* CoPtNi2 (I-4m2): MACE-MPA-0 (machine-learned potential) lowest optical-branch frequency at the BZ center (negative for an imaginary mode) 149.0 cm^-1
* Na2SrCoO4 (100) surface (I-4), film thickness 5.7 Å: HSE06 maximum site-projected spin moment 2.141 μB
* Sc3Au2Cu (P-3m1): PBEsol electronic DOS in a window of about ±0.4 eV centered on the Fermi energy 0.836 states/eV per atom
* Ca5Ag2Cd (Fmmm), indium atom occupying a silver lattice site (In_Ag), 1-in-8 replacement: r2SCAN+SOC (remark: doubtful: it includes the strain energy of another functional's geometry) energy of substitution -0.40 eV
* Zn3Al3AsP2S3 (Cm): HSE06 (remark: doubtful: it includes the strain energy of another functional's geometry) mixing enthalpy with respect to R3m ZnAlAsS and R3m ZnAlPS 0.599 meV atom⁻¹
* scandium(III) selenide (010) surface (Fddd), film thickness 8.0 Å: HSE06 surface energy σ 0.44 J/m²
* Ti4VAl2C3 (R-3m), chlorine atom occupying a carbon lattice site (Cl_C) (next to 3 Ti and 3 V), 1-in-12 replacement: HSE12s electronic DOS in a window of about ±0.4 eV centered on the Fermi energy 0.316 states/eV per atom
* Au2Ag6Sb (010) surface (Immm), film thickness 8.7 Å: HISS calculated band gap Eg 0.00 eV
* Cd3HgSe2Te2 (Pm): r2SCANh calculated max. energy gap near EF 0.609 eV, calculated HOMO-LUMO gap 0.609 eV
* AuAgS4 (P2/c): PBEsol (remark: doubtful: it relaxed to a cell whose proportions differ from the given one's by over 8%) absorption edge at α = 10 μm⁻¹ 0.894 eV, reflectivity at 589 nm 34.03 %, 589 nm refractive index 2.627, imaginary refractive index (589 nm) 1.665, 193 nm refractive index 1.817, imaginary refractive index (193 nm) 1.686
* ordered Sc0.25In0.25Ga0.5N (C2/m), neutral missing nitrogen atom (v_N) (next to 3 Ga, 1 In and 2 Sc), 32-atom simulation cell: r2SCAN average nearest-neighbor outward relaxation at the defect site 0.009 Å, largest displacement of a host atom 0.249 Å
* Na2HfI6 (R-3): GW (G0W0@r2SCAN) calculated direct gap Eg,dir 4.090 eV
* magnesium orthosilicate (Fddd): MACE-MPA-0 (machine-learned potential) average volume per atom 10.8 A^3/atom [expt.: Mg2SiO4 (Pnma): volume = 10.37 Å³/atom (295 K, diffraction)]
* UTi2O6 (C2/m), (010) surface, 7.5 Å film: EV93 maximum site-projected spin moment 2.045 μB
* TiTaO4 (001) surface (P2/c), film thickness 10.0 Å: r2SCAN ionization potential (IP) 3.82 eV
* KNaPH (11-20) surface (P3m1), film thickness 9.9 Å: r2SCAN+D3(BJ)-ATM ionization potential (IP) 3.08 eV
* SrCaGe (100) surface (P4/nmm), film thickness 12.2 Å: LAK (remark: doubtful: it includes the strain energy of another functional's geometry) surface energy σ 0.69 J/m²
* ordered Ba0.5Sr0.5ZrAs2O8 (C2/m): r2SCAN50 (remark: doubtful: it includes the strain energy of another functional's geometry) mixing enthalpy with respect to C2/m BaZrAs2O8 and C2/m SrZrAs2O8 4.098 meV atom⁻¹
* IrNi (Pmmn): PBEsol electronic DOS in a window of about ±0.4 eV centered on the Fermi energy 1.436 states/eV per atom
* ordered YIn1.5Al1.5N4 (P-4), neutral missing aluminum atom (v_Al) (site 1 of 2), 32-atom simulation cell: PBEsol calculated max. energy gap near EF 0.314 eV, calculated HOMO-LUMO gap 0.000 eV
* NaCrF6 (001) surface (Fm-3m), film thickness 8.1 Å: r2SCAN maximum site-projected spin moment 0.878 μB
* Ba2Ag3HgGa6 (P-6m2): r2SCAN formation energy -0.27 eV atom⁻¹
* ordered Hf0.5Zr0.5Pt6Ag (I4/mmm): PBEsol density 18.84 g/cm^3, mean NN distance 2.790 Å, a-axis lattice constant 5.615 Å, c-axis lattice parameter 15.80 Å, avg. distance from Hf to its 12 NNs 2.791 Å, avg. distance from Zr to its 12 NNs 2.798 Å
* Ca2RuZn6 (P-3m1): PBEsol C33 107.0 GPa, C44 34.24 GPa, Poisson's ratio (Voigt–Reuss–Hill average) 0.324, polycrystalline longitudinal sound velocity 4.284 km s⁻¹, S-wave velocity of the polycrystalline material 2.186 km s⁻¹, Debye temperature from elastic wave velocities 280.8 K